Calculated properties

Calculations on monoclinic CoNi₃Ge₂Si₂ [Pm] (under biaxial strain of +1.5% in the (001) plane) with AM05 yield a computed band gap of 0.0 eV.
With HSE06@PBE, we obtain for monoclinic SnSi₂O₆ [C2] a computed band gap of 5.2 eV.
With HSE, we obtain for trigonal Hf₅Se₆Te₄ [P3m1] a computed band gap of 0.0 eV.
Calculations on monoclinic Y₂HfGeO₇ [Cm] (at 2.5 GPa) with r2SCANh yield a computed band gap of 3.7 eV.
Calculations on Mg3ZnO4 [Pmmm] with GW (G₀W₀@PBE) yield a computed band gap of 5.3 eV.
With HSE, we obtain for MoTeSe [R3m] a computed band gap of 1.0 eV.
With LDA+U, we obtain for GdPtHgCd [F-43m] a computed band gap of 0.0 eV.
With GGA-PBE, we obtain for Co3Ni2Ag [P-3m1] (on the lattice of Co3Ni2Cu) a computed band gap of 0.0 eV.
With GGA-PBEsol, we obtain for monoclinic PtNi₄ [C2/m] ((010)-layered antiferromagnetic order) a computed band gap of 0.0 eV.
With HSE06@PBE, we obtain for a two-dimensional structure of Sb₄Se₃Te₃ (under an in-plane biaxial strain of -1.5%) a computed band gap of 0.6 eV.
With HSE06@PBE, we obtain for trigonal RbAgGeF₆ [P3m1] (-0.8% strain applied along the [0001] axis) a computed band gap of 5.0 eV.
With GGA-PBE, we obtain for SrCuZnGe2 [I-4m2] (+1.5% biaxial strain in the (001) plane, other dimensions held) a computed band gap of 0.0 eV.
Calculations on InPtAgGa [F-43m] with revPBE+SOC yield a computed band gap of 0.0 eV.
Calculations on trigonal Mo₂Ru₂CP₃ [P3m1] (under biaxial strain of +0.75% in the (0001) plane) with r²SCAN yield a computed band gap of 0.0 eV.
Calculations on 2H-SiGe with HSE06@PBE yield a computed band gap of 1.0 eV. When Si0.5Ge0.5 (alloy, amorphous) is measured, the optical gap is 1.45 eV (film, hydrogenated a-Si,Ge:H, about 50 at.% Ge, glow discharge, Tauc plot).
With HSE06@PBE, we obtain for LiLu4AlSe8 [F-43m] (-2.4% biaxial strain in the (110) plane) a computed band gap of 1.3 eV.
Calculations on rhombohedral TaV₂MoS₆ [R3] with GGA-PBEsol (remark: not the ground state) yield a computed band gap of 0.0 eV.
With LAK, we obtain for NbTi2VSi4 [Pmm2] a computed band gap of 0.0 eV.
Calculations on hexagonal In₂GaAlS₆ [P6̄m2] with HSE06@PBE yield a computed band gap of 1.0 eV.
Calculations on monoclinic SnSiO₄ [P2₁/c] (under biaxial strain of -2.4% in the (001) plane) with HSE06@PBE yield a computed band gap of 4.4 eV.
With PBE+D3(BJ), we obtain for orthorhombic Cd₂Hg₂Cl₃I₅ [Pmm2] (under biaxial strain of +1% in the (001) plane) a computed band gap of 1.2 eV.
Calculations on Cs2HgSe [Fm-3m] with GW (G₀W₀@LDA) yield a computed band gap of 2.6 eV.
With PBE0, we obtain for InGaS3 [R3c] (-1.5% biaxial strain in the (0001) plane) a computed band gap of 2.0 eV. As measured, unstrained InGaS3 (P61) has a band gap of 2.73 eV (imaging spectroscopic ellipsometry).
With HSE06@PBE, we obtain for cubic Sr₂NbInO₆ [Fm3̄m] a computed band gap of 5.6 eV.